DFT results

compound, symmetry, case, functional, remark, result, measured
Fr₂Pd₃Te₄, Fmmm, "Sr atom occupying a Fr lattice site, 1 out of 8", BEEF-vdW, doubtful: it includes the strain energy of another functional's geometry, ΔE_sub 0.27 eV, -
Ta2CSb2, R-3m, -, r²SCAN+rVV10, -, mean density of states in a window of roughly ±0.2 eV centred on EF 0.422 states/eV per atom, -
YPt2Sn, P6_3/mmc, -, r²SCAN+rVV10+SOC, doubtful: it includes the strain energy of another functional's geometry, E_f -1.06 eV/atom, -
(100) Ni4Cu3 surface, I4/mmm, 4.9 Å slab, HSE06, -, theoretical Eg 0.00 eV, -
LiSr3Ru2O9, P-3, "neutral Ru vacancy defect (VRu), 45-atom supercell", r²SCAN, -, mean density of states in a window of roughly ±0.4 eV centred on EF 0.522 states/eV per atom, -
Ni, Fm-3m, "Sb substituting for Ni, 1 in 27", HISS, doubtful: the cell isn't fully relaxed, mean density of states in a window of roughly ±0.4 eV centred on EF 0.319 states/eV per atom; degree of spin polarisation around EF -21.51 %; net μ_spin per cell 23.88 Bohr magnetons; largest local spin magnetic moment μ_spin 1.197 Bohr magnetons, -
WMoRuRh, Pmmm, -, PBEsol, -, mean density of states in a window of roughly ±0.4 eV centred on EF 0.777 states/eV per atom, -
MnB, Cmcm, "Ti substituting for Mn, 1 in 12", HSE06, -, mean density of states in a window of roughly ±0.4 eV centred on EF 0.293 states/eV per atom; degree of spin polarisation around EF -12.25 %; net μ_spin per cell 33.73 Bohr magnetons; largest local spin magnetic moment μ_spin 3.400 Bohr magnetons, -
Ti3AlC, R-3m, "Al-site Sn (SnAl), 1/7 substitution", HSE06, -, ΔE_sub 0.09 eV, -
Rh2Cu5, C2/c, -, PET-OMat-S (machine-learned potential), -, E_f 0.06 eV/atom, -
Cu2SO5, C2/m, -, SOGGA, "doubtful: the moment doesn't fit the electron count, so bands are partly filled on this k-mesh", largest local spin magnetic moment μ_spin 0.468 Bohr magnetons, "ordered moment = 0.86 μB (monoclinic dolerophanite, for Cu, 1.5 K, neutron powder diffraction)"
Ga2Al4N3P3, P3m1, "P-site Sn (SnP) (next to 4 Ga), 1/12 substitution", PBEsol, doubtful, ΔE_sub 2.27 eV, -
(11-20) potassium calcium bromide surface, R-3, 7.6 Å slab, HSE06, -, ionization energy 7.54 eV, -
TaWMo14, P4/mmm, "Mo-site Hf (HfMo) (site 3 of 5), 1/28 substitution", HSE06, -, ΔE_sub -0.25 eV, -
FeAl6, Cmcm, "Al-site Ta (TaAl) (site 2 of 3), 1/24 substitution", r²SCAN+rVV10, -, ΔE_sub 0.01 eV, -
InFeB2O6, R-3, "In-site Pb (PbIn), 1/4 substitution", HSE06, not the ground state, theoretical largest eigenvalue gap in the neighborhood of the Fermi level 1.049 eV; theoretical HOMO-LUMO energy gap ΔEHL 1.049 eV; net μ_spin per cell 19 Bohr magnetons; largest local spin magnetic moment μ_spin 4.281 Bohr magnetons, -
Hf5S6Se2Te2, Cm, "neutral Te vacancy (site 1 of 2), 30-atom cell", r²SCAN+D3(BJ), -, mean outward relaxation of the nearest neighbours around the defect 0.280 Å; maximum host-atom displacement 0.330 Å, -
Ge15Si, Fmm2, -, r²SCAN, -, lattice constant a 8.004 Å; b 8.006 Å; lattice parameter c 22.61 Å, -
HfNb3CN2, C2, "Nb-site vanadium (site 3 of 3), 1/15 substitution", optB88-vdW, doubtful: it includes the strain energy of another functional's geometry, ΔE_sub 0.35 eV, -
(100) Nb2In5 surface, P4/mbm, 10.0 Å slab, PBEsol, -, work function φ 4.25 eV, -
(100) Rb2AgAuH6 surface, I4/mmm, 11.7 Å slab, LAK, -, ionization energy 4.83 eV, -
6R-tantalum disulfide, -, "Ta-site Pd (PdTa) (site 1 of 2), 1/8 substitution", mBEEF, doubtful: it includes the strain energy of another functional's geometry, ΔE_sub 2.83 eV, -
NbMnRh6, P4/mmm, "Hf substituting for Nb, 1 in 4", r²SCAN, -, ΔE_sub -0.61 eV, -
ScTaGa, P4/nmm, "Ga-site Sn (SnGa), 1/8 substitution", PBEsol, -, ΔE_sub -0.02 eV, -
K2VCl3F, Immm, "Br substituting for Cl (next to 1 V), 1 in 15", r²SCAN+D3(BJ)-ATM, not the ground state; doubtful: it includes the strain energy of another functional's geometry, ΔE_sub 0.39 eV, -
Ba3RuCu2O9, P-3m1, "neutral Ba vacancy defect (VBa) (site 1 of 2), 30-atom supercell", HSE06, -, mean density of states in a window of roughly ±0.4 eV centred on EF 0.258 states/eV per atom; degree of spin polarisation around EF 60.92 %; net μ_spin per cell 1.303 Bohr magnetons; largest local spin magnetic moment μ_spin 0.468 Bohr magnetons, -
BaGeAs2O8, C2/m, "neutral As vacancy defect (VAs), 36-atom supercell, elemental reference states", AM05, doubtful: it includes the strain energy of another functional's geometry, formation energy E_f 8.03 eV, -
AgNCO, P2_1/m, "neutral C vacancy defect (VC), 32-atom supercell", GW (G₀W₀@r²SCAN), -, theoretical HOMO-LUMO energy gap ΔEHL 2.188 eV, -
K2Ag2ZrTe4, C2, "neutral K vacancy defect (VK), 36-atom supercell", PBEsol, -, theoretical largest eigenvalue gap in the neighborhood of the Fermi level 1.197 eV; theoretical HOMO-LUMO energy gap ΔEHL 0.000 eV, -
SnInO4, I-4m2, "Pb substituting for Sn, 1 in 5", r²SCAN, -, lattice constant a 4.089 Å; lattice parameter c 10.50 Å; mean dopant–neighbour distance over the 6 closest atoms 2.152 Å; change in average atomic volume 1.603 %, -
6R-tantalum diselenide, -, "Ta-site Mg (MgTa) (site 1 of 2), 1/8 substitution", r²SCAN+D3(BJ), -, lattice constant a 3.508 Å; lattice parameter c 37.76 Å; mean dopant–neighbour distance over the 6 closest atoms 2.607 Å; change in average atomic volume 2.190 %, -
Ca2HfPbO6, P21/c, "(010) surface, 5.8 Å film", HISS, -, theoretical smallest direct gap 4.099 eV, -